DFT results

Compound & Space group & Case & Theory & Calculated bandgap energy [eV] & lab value \\
\hline
rhombohedral Hf$_4$SiC$_5$ & R3m & - & rev-vdW-DF2 & 0.00 & - \\
FeRh3Ni3 & I4mm & - & r2SCAN meta-GGA & 0.00 & - \\
tetragonal LaNiRhSn$_2$ & P4/nmm & - & HSE06 hybrid DFT & 0.00 & - \\
orthorhombic strontium stannate & Imma & uniaxial strain ε = +2.4% along [010] & HSE06 hybrid DFT & 3.33 & unstrained SrSnO3 (Pnma): band gap = 4.1 eV \\
hexagonal RbSc$_2$TlSe$_4$ & P$\bar{6}$m2 & - & HSE12s & 1.92 & - \\
La2Mn2CSi2 & C2/m & on the lattice of La2Mn2CGe2 & TM & 0.00 & - \\
C7H5Br2NO2 & P-1 & - & r2SCAN+rVV10 & 2.86 & - \\
wurtzite InSb & P63mc & -2.4% uniaxial strain along [0001] & MS-PBEl & 0.00 & unstrained InSb (sphalerite, F-43m): band gap = 0.17 eV (300 K, direct) \\